First-principles data

According to DFT-PBEsol, HfWN2 (space group P-6) has a volume of 11 Å³ per atom.

At the DFT-PBE level, a Ti2N2O(010) slab (space group Cmc2_1, No. 36) (9.1 Å film) shows an IP of 4.7 eV.

According to DFT-PBE, NbMoSe4 (space group Cm, No. 8) has a density of states N(E) averaged over approximately E_F ± 0.2 eV of 0.546 states/eV per atom.

According to DFT-PBE, PtNiSi2 (space group Pmc2_1, No. 26) has a density of states N(E) averaged over approximately E_F ± 0.2 eV of 0.257 states/eV per atom.

According to DFT-PBE, a substitutional P impurity at the As site in lithium hexafluoroarsenate (space group R-3, No. 148) (1 in 4) has a calculated largest E_g near the Fermi energy of 5.008 eV and a calculated energy gap between occupied and unoccupied states of 5.008 eV.

According to HSE06@PBE, a caesium oxide(11-20) slab (space group R-3m, No. 166) (10.6 Å film) has an IP of 3.2 eV.

At the DFT-PBEsol level, Sn2GeSiO8 (space group C2/m, No. 12) shows a formation energy from the elements of -1.8 eV atom⁻¹.

According to DFT-PBE, a MnFeNi2(110) slab (space group P4/mmm, No. 123) (3.7 Å film) has a magnetic moment of 2.1 μ_B/atom.

According to DFT-PBEsol, L12 Ni3Pd has a direction-averaged Drude plasma frequency of 7.000 eV, a direction-averaged resistivity scaling figure of merit (ρ_0λ) of 4.307 10⁻¹⁶ Ω m², an alloy formation energy referenced to the Fm-3m phases of nickel and palladium of 31.93 meV atom⁻¹, a polycrystalline Poisson's ratio ν (Hill average) of 0.307, a v_L (polycrystal) of 5.820 km/s and a transverse elastic wave velocity in the polycrystal of 3.068 km/s.

According to PET-OMAD-S (machine-learned potential), CdZn4S5 (space group I-4m2, No. 119) has a c44 of 39.93 GPa.

According to DFT (r2SCAN), a dhcp aluminum(0001) slab (4.7 Å film) has a surface energy γ of 0.8 J m⁻². In the lab, Al (Fm-3m) shows a mean surface energy of 0.98 J/m² (solid-vapor surface).

According to DFT-PBEsol, a nickel(111) slab (10.0 Å film) has a ⟨d_NN⟩ of 2.431 Å, a distance between the top and bottom atomic planes of the slab of 7.938 Å and a closest atom–atom distance of 2.427 Å.

At the DFT-PBEsol level, a substitutional Si impurity at the Ir site in iridium dioxide (space group P4_2/mnm, No. 136) (1 in 8) shows a density of states N(E) averaged over approximately E_F ± 0.4 eV of 0.419 states/eV per atom.

According to r2SCAN+rVV10, a 2D sheet of InGaSe3 (space group R3m, No. 160) (2 layers) has a cleaving energy of 0.4 J m⁻².

At the HSE06@PBE level, a HZO(100) slab (space group Pmmn, No. 59) (8.9 Å film) shows a calculated E_g (direct) of 4.985 eV.

At the r2SCAN+rVV10 level, O1-CoO2 (space group P-3m1) shows a magnetic moment of 0.3 μ_B/atom.

According to DFT-PBE, Cs6OBrCl3 (space group R-3c, No. 167) (remark: doubtful: it includes the strain energy of another functional's geometry) has a formation energy from the elements of -1.7 eV atom⁻¹.

At the DFT (LDA) level, a substitutional Se impurity at the S site in β-mercuric sulfide (1 in 16) shows an energy of substitution of 0.2 eV.

At the DFT-PBEsol level, ScAl4InN6 (space group C2/m, No. 12) shows a formation energy from the elements of -1.1 eV atom⁻¹.

At the PBE+D3(BJ) level, Bi substituting for Se (site 1 of 4) in WSSe (space group P3m1) (1 in 12) shows a length of lattice vector a of 3.213 Å, a cell length c of 25.28 Å, an average distance from the dopant site to its 3 nearest neighbors of 2.899 Å and a change in average atomic volume of 1.257 %.

At the DFT (LDA) level, a neutral Zr vacancy in ZrMoN2 (space group P-6m2, No. 187) (36-atom cell) shows a density of states N(E) averaged over approximately E_F ± 0.4 eV of 0.292 states/eV per atom.

According to DFT (LDA), InAl2As3 (space group I-4m2, No. 119) has a formation energy from the elements of -0.4 eV atom⁻¹.

According to HSE06@PBE, a wurtzite zinc sulphide(10-10) slab (9.8 Å film) has a calculated E_g (direct) of 3.511 eV. Experiment gives bulk ZnS (P63mc) a band gap of 3.87 eV.

At the DFT-PBEsol level, the (11-20) surface of MgCdZn2S4 (space group R3m) (9.8 Å film) shows an E_vac − E_CBM of 3.8 eV.